Simulation summary

A (110)-oriented surface of tetragonal V5Cr4 [I4/mmm, tetragonal] (12.3 Å thick film) was studied in hybrid DFT (HSE06), where its work function equals 4.99 eV.
Within DFT (r2SCAN), P substituting for As in SrRh6GeAs3 [P-6m2] (1 in 9) is found to have a density of states N(E) averaged over approximately EF ± 0.4 eV of 0.446 states/eV per atom.
Within DFT (r2SCAN), a (100)-oriented surface of orthorhombic SrNi2ZnF8 [Cmmm, orthorhombic] (10.2 Å thick film) is found to have a VBM depth below vacuum of 7.38 eV.
A (10-10)-oriented surface of hexagonal Hf3IrAu2Al3 [P-62m, hexagonal] (5.8 Å thick film) was studied in hybrid DFT (HSE06) (remark: doubtful: it includes the strain energy of another functional's geometry), where its surface energy σ equals 2.10 J m⁻².
Within PBEsol+DMFT, Cr_Pt^0 (next to 4 Cr and 8 Pt) in tetragonal CrPt6In [P4/mmm, tetragonal] (periodic cell with 32 atoms) is found to have a maximum long-time d-shell magnetic moment in the paramagnetic phase of 3.085 Bohr magnetons and a largest instantaneous d-shell magnetic moment of 3.440 Bohr magnetons.
Within DFT (PBEsol), a (110)-oriented surface of cubic MgCu2In [Fm-3m, cubic] (8.9 Å thick film) (remark: doubtful) is found to have a density of states N(E) averaged over approximately EF ± 0.2 eV of 0.306 states/eV per atom.
Within DFT (PBEsol), tetragonal Sc4As2PSe [P4/mmm, tetragonal] is found to have a K0 of 97 GPa.
A (10-10)-oriented surface of rhombohedral Y4Ag2ZnAl [R-3m, rhombohedral] (5.8 Å thick film) was studied in DFT (PBEsol), where its density of states N(E) averaged over approximately EF ± 0.2 eV equals 0.938 states/eV per atom.
A (100)-oriented surface of tetragonal Pd2Ni [I4/mmm, tetragonal] (4.1 Å thick film) was studied in DFT (PBEsol), where its work function equals 4.78 eV.
Within DFT (PBEsol), the (11-20) surface of Sc2ZrN2 [R-3m] (6.4 Å film) is found to have a density of states N(E) averaged over approximately EF ± 0.2 eV of 0.673 states/eV per atom.
S substituting for Se (site 3 of 3) in Cu3PSe4 [Pmn21] (1 in 16) was studied in HISS, where its theoretical largest gap near EF equals 1.986 eV and its theoretical electronic gap between occupied and empty levels equals 1.986 eV. When undoped Cu3PSe4 (Pmn21) is measured, the band gap is 1.35 eV (optical band gap).
Within DFT (PBEsol), Cu_Pd in cubic Pd2P [Fm-3m, cubic] (substituted fraction x = 1/16) is found to have a substitution energy of 0.57 eV.
tetragonal ZrRu2Si2 [I4/mmm, tetragonal] was studied in MACE-MPA-0 (machine-learned potential), where its lowest optical-branch frequency at the BZ center (negative for an imaginary mode) equals 79.96 cm-1.
As substituting for Sb in Ti2SbS [R3m] (1 in 16) was studied in DFT (r2SCAN), where its density of states N(E) averaged over approximately EF ± 0.4 eV equals 0.679 states/eV per atom.
A (110) film of MgSc3Pd2 (about 12 Å thick, with Cd for the outermost Mg) was studied in DFT (PBEsol), where its avg. NN distance rNN equals 2.768 Å, its vertical height h between the lowest and highest atoms equals 9.530 Å and its nearest-neighbour separation between a substitutional atom and the host film equals 2.937 Å.
Within DFT (LDA), Ta3NbRu12 [Im-3m] (remark: doubtful: it includes the strain energy of another functional's geometry) is found to have a formation energy of -0.15 eV per atom.
V_Sb^0 in trigonal Ni2AuInSb [P3m1, trigonal] (periodic cell with 45 atoms) was studied in DFT (PBEsol), where its density of states N(E) averaged over approximately EF ± 0.4 eV equals 0.499 states/eV per atom.
Within DFT (r2SCAN), orthorhombic MnFe3Co3 [Fmm2, orthorhombic] is found to have a mean atomic volume of 11.7 Å3/atom.
Within DFT (r2SCAN), Zr_Mo^0 in triclinic Zr3MoC2N2 [P1, triclinic] (32 atoms per supercell, pure elements as reference) is found to have a formation energy E_f of -2.96 eV.
A (110)-oriented surface of cubic MnAu2Zn [Fm-3m, cubic] (8.9 Å thick film) was studied in hybrid DFT (HSE06), where its density of states N(E) averaged over approximately EF ± 0.2 eV equals 0.281 states/eV per atom and its maximum local spin moment equals 4.634 Bohr magnetons.
V_Te^0 (site 1 of 4) in tetragonal Pb4SnSeTe4 [I4mm, tetragonal] (30 atoms per supercell, pure elements as reference) was studied in DFT (PBEsol), where its formation energy E_f equals 1.95 eV.
triclinic Pd13Si2 [P-1, triclinic] was studied in MACE-MPA-0 (machine-learned potential), where its lowest optical-branch frequency at the BZ center (negative for an imaginary mode) equals 49.56 cm-1.
Within hybrid DFT (HSE06), triclinic Y4Mg6SiGe3 [P1, triclinic] (remark: doubtful: it includes the strain energy of another functional's geometry) is found to have a formation energy referenced to the C2/m phases of Y2Mg3Si2 and Y2Mg3Ge2 of 1.343 meV/atom.
Within rVV10, a 2D sheet of trigonal AgInP2Se6 [P-31c, trigonal] (1-layer slab) is found to have a hole conductivity effective mass (directional harmonic mean) of 0.583 m_e.